HSE gives Rb2UF6 (P-62m) a largest single-site spin moment (m_max) of 1.967 μB. HSE12s gives VCo2Si (Fm-3m) a net magnetic moment μ of 0.75 μ_B/atom. DFT-LDA predicts that SrGe2I6 (#12) ((001) biaxial strain, ε = -2%) (remark: doubtful) has a hole effective mass (harmonic mean over directions) of 0.793 m_e. HSE06+D3 gives C16H11BrO (P21/c) a lattice parameter along the a axis of 9.143 angstrom, a cell length b of 8.175 angstrom, a c of 17.61 angstrom, a ρ_calc of 1.615 g/cm^3, a mean nearest-neighbour distance of 1.176 angstrom and a cell angle beta (conventional cell) of 110.8 °. GGA-PBEsol predicts that Be3Hg2S3Te2 (I-4m2) has a ΔEf of -0.41 eV/atom. HSE gives Al5NAs2Sb2 (#160) a mean atomic volume of 22.7 A^3/atom. r²SCAN predicts that Sc3Ni2Cu (#164) ((0001) biaxial strain, ε = -0.8%) has a mean atomic volume of 15.9 A^3/atom. r²SCAN gives Fe4Sb4Se3S (#1) (under 20 GPa pressure) a mean atomic volume of 15.5 A^3/atom. r²SCAN gives WMoCo2 (#123) a density of states N(E) averaged over approximately EF ± 0.2 eV of 0.564 states/eV per atom, a ⟨vF⟩ of 5.457 10⁵ m/s, a GH of 133.5 GPa, an isotropic Young's modulus in the Voigt–Reuss–Hill (VRH) scheme of 347.1 GPa, an elastic stiffness c11 of 574.5 GPa and an elastic stiffness c12 of 122.4 GPa. GGA-PBEsol predicts that Hf2Zr2Al3 (#191) ((0001) biaxial strain, ε = -1%) has a density of states N(E) averaged over approximately EF ± 0.2 eV of 0.543 states/eV per atom, a ΔE vs. the undeformed cell of 3.062 meV per atom and an average in-plane stress (tensile positive) of -2.525 GPa. MS-PBEl gives C12H8Br2AuN4 (#2) (under 7.5 GPa pressure) a calculated energy band gap of 0.00 eV. MACE-MPA-0 (machine-learned potential) predicts that LiZn2SbSe4 (#121) has a ΔEf of -0.60 eV/atom. HSE gives Fr2KI3 (#164) (P3m1 site ordering, fraction of unlike pairs = 17%) a total energy with respect to the P-3m1 configuration with 33% unlike-atom pairs of 0.408 meV per atom. GGA-PBEsol predicts that Cd2Si (#225) has a lowest ω_opt(Γ) (< 0 if imaginary) of 103.4 cm-1. r²SCAN predicts that LaSrO2Br (I4mm) has a calculated energy band gap of 3.58 eV. DFT-LDA predicts that ScZr2Au3Al3 (#38) ((001) biaxial strain, ε = -1%) has a mean atomic volume of 17.6 A^3/atom. MGGAC predicts that aluminium tetraoxycarbide (#36) has an electron band mass of 0.41 m_e. vdW-DF3-opt2 gives Cu2ZrS3 (#11) a hole effective mass (harmonic mean over directions) of 0.938 m_e. PET-MAD-S 1.6 (machine-learned potential) gives Zr2NiSi (#59) an energy difference ΔE with respect to the Pmma ordered configuration of -117.7 meV per atom. DFT-LDA predicts that Ga2Al2NAs3 (#156) (remark: doubtful: it includes the strain energy of another functional's geometry) has a ΔEf of -0.32 eV/atom. PET-OMat-S (machine-learned potential) gives Pd6CoAl2 (#69) ((001) biaxial strain, ε = -1%) a mean atomic volume of 14.4 A^3/atom. LDA+U predicts that Sr2UNiO6 (Fm-3m) (remark: doubtful) has a hole effective mass (harmonic mean over directions) of 1.293 m_e. PBEsol+SOC predicts that CrAl8 (#139) has a net magnetic moment μ of 0.26 μ_B/atom. r²SCAN predicts that PbGeTeO6 (#188) has a ρ_calc of 6.762 g/cm^3, a mean nearest-neighbour distance of 1.983 angstrom, a lattice parameter along the a axis of 5.096 angstrom, a c of 10.99 angstrom and a mean distance d_avg of the 6 nearest atoms from the Pb site of 2.565 angstrom. r²SCAN gives chalcopyrite cadmium tin diphosphide ((001) biaxial strain, ε = -1.5%) a ΔE vs. the undeformed cell of 3.261 meV per atom and an average in-plane stress (tensile positive) of -1.323 GPa. HSE06+BSE gives scheelite-type yttrium vanadate (under 6 GPa pressure) an Eb^exc of the direct-exciton ground state of 0.981 eV, an energy of the first bright exciton of 3.864 eV and a BSE refractive index at 589 nm of 2.273. In experiments on YVO4 (I41/amd) at ambient pressure, the refractive index is 1.97 (at 800 nm). MACE-MPA-0 (machine-learned potential) predicts that VPd6In (#123) has an elastic stiffness c44 of 83.95 GPa, a Hill-averaged Poisson ratio of 0.312, a vL (polycrystal) of 4.788 km s⁻¹, a vt (polycrystal) of 2.502 km s⁻¹ and a ΘD (elastic) of 332.8 K. HSE06@PBE gives Ba2BiTaO6 (R-3) (at 3 GPa) a calculated energy band gap of 3.59 eV. Measurements on Ba2BiTaO6 (R-3) find a band gap of 3.2 eV (film, 40 nm, optical absorption). r²SCAN+D3(BJ) predicts that osmium(IV) chloride (#65) ((001) biaxial strain, ε = +2%) has a calculated energy band gap of 0.99 eV. r²SCAN gives Mn23Si6 (#225) (under 1.5 GPa pressure) (remark: doubtful) a net magnetic moment μ of 2.09 μ_B/atom. SevenNet-0 (machine-learned potential) gives IrCuAl2 (#67) a mean atomic volume of 13.7 A^3/atom. DSH gives Ruddlesden-Popper Ba2ZrO4 a calculated energy band gap of 5.85 eV.